Simulation summary

LAK gives R8 Si (R-3, No. 148) a calculated widest gap near the Fermi level of 0.274 eV and a calculated gap between filled and empty levels of 0.274 eV. In the lab, Si (diamond cubic, Fd-3m) shows a band gap of 1.1 eV. PET-MAD-S 1.6 (machine-learned potential) gives S substituting for Br in InBr (Cmcm) (1 in 12) a substitution energy of 0.93 eV. DFT (PBEsol) predicts that the point defect Zn_Ga (site 3 of 3) in trigonal ordered Ga₀.₅Al₀.₅As (P3m1, No. 156) (site fraction 1/9) has a lattice constant a of 3.999 Å, a lattice constant c of 19.86 Å, a mean distance from the doped site to its 4 nearest neighbours of 2.438 Å and a change in volume per atom of -0.302 %. DFT (PBEsol) gives trigonal In₄Ga₂P₃As₃ (P3m1, No. 156) a lattice constant a of 4.129 Å and a lattice constant c of 20.29 Å. HSE06@PBE predicts that the neutral point defect V_O (next to 2 Zr) in tetragonal ordered Hf₀.₅Zr₀.₅O₂ (P-4m2, No. 115) (24-atom supercell) has a calculated widest gap near the Fermi level of 3.726 eV and a calculated gap between filled and empty levels of 2.065 eV. DFT (PBE) predicts that N substituting for O (site 1 of 8) in MoCr3O8 (Pm) (12.5% N) has a density of states within about 0.4 eV of the Fermi level of 0.338 states/eV per atom, a spin polarisation near the Fermi level of 60.61 %, a net spin moment of the cell of 6.647 μB and a largest spin moment on one atom of 2.023 μB. DFT (PBEsol) predicts that a rhombohedral Ti₂CO(10-10) slab (R-3m, No. 166) (4.3 Å thin film) has a mean distance to the nearest neighbour of 1.979 Å, a distance between the film's outermost nuclei of 4.330 Å and a shortest distance between two atoms of 1.894 Å. DFT (PBEsol) gives the neutral point defect Oᵢ in tetragonal Ge (I4₁/amd, No. 141) (32-atom simulation cell, +0.5% equibiaxial strain parallel to (001)) a density of states within about 0.4 eV of the Fermi level of 0.033 states/eV per atom. rev-vdW-DF2 gives the point defect Sc_Mo in hexagonal ordered W₀.₅Mo₀.₅Te₂ (P-6m2, No. 187) (site fraction 1/4) (remark: doubtful) a substitution energy of -0.42 eV. DFT-LDA predicts that the point defect Sn_In (site 1 of 4) in cubic In (I-43m, No. 217) (site fraction 1/29) (remark: doubtful) has a density of states within about 0.4 eV of the Fermi level of 0.455 states/eV per atom. DFT (PBE) gives a tetragonal ordered PbSe₀.₅S₀.₅(110) slab (P4/mmm, No. 123) (9.2 Å thin film) a mean distance to the nearest neighbour of 2.943 Å, a distance between the film's outermost nuclei of 6.066 Å and a shortest distance between two atoms of 2.855 Å. DFT (PBE) predicts that a tetragonal NaFeAs(100) slab (P4/nmm, No. 129) (3.9 Å thin film) has a mean distance to the nearest neighbour of 2.567 Å, a distance between the film's outermost nuclei of 2.442 Å and a shortest distance between two atoms of 2.369 Å. LAK gives a hexagonal MgLiP(10-10) slab (P-62m, No. 189) (11.3 Å thin film) an ionization potential of 3.98 eV. DFT (PBE) gives a tetragonal SrNi₂Ge₂(100) slab (I4/mmm, No. 139) (4.2 Å thin film) a mean distance to the nearest neighbour of 2.456 Å, a distance between the film's outermost nuclei of 2.471 Å and a shortest distance between two atoms of 2.345 Å. r2SCAN meta-GGA predicts that a monoclinic ordered TiSi₀.₅Ge₁.₅(100) slab (C2, No. 5) (6.5 Å thin film) (remark: doubtful: it includes the strain energy of another functional's geometry) has a surface energy of 1.55 J/m². MACE-MPA-0 (machine-learned potential) predicts that cubic ordered Ba₀.₅Sr₀.₅HfO₃ (Fm-3m, No. 225) has a shear modulus (Hill average) of 98.65 GPa, a Young's modulus (Hill average) of 246.1 GPa, an elastic constant C11 of 316.9 GPa, an elastic constant C12 of 84.75 GPa, an elastic constant C44 of 88.49 GPa and a highest zone-centre vibration of the computed cell of 794.1 cm⁻¹. HSE06 hybrid DFT predicts that a monoclinic ordered CdSe₀.₄Te₀.₆(010) slab (Cm, No. 8) (9.1 Å thin film) has a calculated band gap of 2.13 eV. Measurements on bulk CdSe0.4Te0.6 (alloy) find a band gap of 1.32 eV (minimum of gap versus composition). DFT-LDA predicts that a monoclinic TiGeSi(001) slab (C2/c, No. 15) (6.5 Å thin film) has a work function of 4.21 eV. PW91 predicts that monoclinic ordered Hf₁.₅Zr₁.₅N₂ (Cm, No. 8) has a volume of 14.4 Å³ per atom. r2SCAN meta-GGA predicts that the neutral point defect Sb_Te (next to 3 Sb) in triclinic BiSb₃Se₃Te₃ (P1, No. 1) (30-atom supercell, referenced to the pure elements) (remark: doubtful: it includes the strain energy of another functional's geometry) has a formation energy of 0.78 eV. DFT (PBE) predicts that Ni2In-type MnNiGe has a density of states within about 0.2 eV of the Fermi level of 0.689 states/eV per atom, a spin polarisation near the Fermi level of -16.04 % and a largest spin moment on one atom of 2.773 μB. MACE-MPA-0+D3(BJ) (machine-learned potential) predicts that Al2In2GaP5 (Pm) has a formation energy of -0.37 eV per atom. PBEsol+D3 gives orthorhombic NaOH (Pbcm, No. 57) a calculated widest gap near the Fermi level of 3.632 eV and a calculated gap between filled and empty levels of 3.632 eV. DFT-LDA predicts that a free-standing 2D crystal of orthorhombic CoCrS₂Br₂ (Pmm2, No. 25) (2 ML) has a largest spin moment on one atom of 2.745 μB.